CuCrO2 (R-3m): theory against experiment

Lattice constant c: calculated: DFT (r2SCAN) 17.12 Å; hybrid DFT (HSE06) 17.06 Å; HSE06+D3 17.02 Å; DFT (PBE) 17.13 Å; DFT-LDA 17.31 Å; r2SCANh 17.06 Å; revTPSS 17.34 Å; DFT (PBEsol) 17.26 Å; r2SCAN+D4 17.11 Å; rVV10 17.42 Å; PBE0 17.05 Å; revPBE 17.39 Å; r2SCAN+U 17.09 Å; B3LYP 17.16 Å | lab: 17.086 Å (delafossite 3R, ceramic, 300 K, hexagonal setting, powder XRD); 17.021 Å (mcconnellite, powder, microwave fired, XRD)
C11: calculated: DFT (PBEsol) 187 GPa; RPBE 189 GPa; DFT (PBE) 194 GPa; BLYP 195 GPa; optB88-vdW 199 GPa; DFT-LDA 165 GPa; HSE06+D3 258 GPa; SCAN 249 GPa; r2SCAN+rVV10 238 GPa; PBE0 254 GPa; DFT (r2SCAN) 236 GPa; vdW-DF3-opt2 192 GPa; hybrid DFT (HSE06) 252 GPa; HSEsol 261 GPa | lab: 242 GPa (experimental value quoted from Aktas et al.)
Lattice thermal conductivity at 300 K: calculated: r2SCAN+U 66 W/(m K) | lab: 5.5 W/(m K) (thermal conductivity, polycrystal, 300 K)